With r²SCAN, we obtain for Y2Cu2Cd (P4/mbm) a bulk modulus K of 73 GPa.

Calculations on the (112) Sc2Cu2Si3 surface (Cmcm) with r²SCAN yield a r²SCAN ΔE_ads(O) of -1.786 eV.

With r²SCAN, we obtain for HfPt5Al (P4/mmm) a shear modulus G of 96 GPa and a modulus of elasticity of 250 GPa.

With r²SCANh, we obtain for Cu2Mg28AlO28(AsO4) (Cmmm) (no spin) a ρ of 3.94 g/cm³.

With HSEsol, we obtain for Cs16Hg7SnI8Br24 (Cm) a calculated energy gap of 2.71 eV.

Calculations on Ba2VO4 (I4/mmm) with r²SCAN+U yield a shear modulus G of 51 GPa and a modulus of elasticity of 130 GPa.

With r²SCAN+rVV10, we obtain for KOs2O6 (P-1) an average volume per atom of 12.1 Å3/atom. In experiments on KOs2O6 (Fd-3m), the volume is 14.25 Å³/atom (diffraction).

Calculations on the (100) TiAl3-type Pd3In surface (I4/mmm) with r²SCAN yield a vacuum work function of 4.65 eV.

With HSE06 with spin-orbit coupling, we obtain for chalcopyrite AuInSe2 a HSE06 band gap including spin–orbit coupling of 0.00 eV and a signed inversion gap at the HSE06 level (positive if normal, negative if inverted) of -0.31 eV.

With r²SCAN, we obtain for phosphorus dissolved at low concentration in Fe3Co7 (C2/m) an enthalpy of solution of P of -0.50 eV, a phosphorus solution energy E_sol at saturation of 0.87 eV and a P-induced volume change per dopant atom of -1.3 Å^3.

With r²SCAN, we obtain for the (112) TmAuGa2 surface (Cmcm) a vacuum work function of 4.02 eV.

Calculations on NiPd4 (I4/mmm) with r²SCAN yield an elongation of the equilibrium crystal shape of 1, a flatness of the minimum-surface-energy crystal shape of 1.044, a Wulff-shape surface energy Σγ_hkl A_hkl/ΣA_hkl of 1.66 J/m2, a formation energy E_f of 5 nm NPs of 0.171 eV atom⁻¹ and a Wadell sphericity of the Wulff polyhedron of 0.94.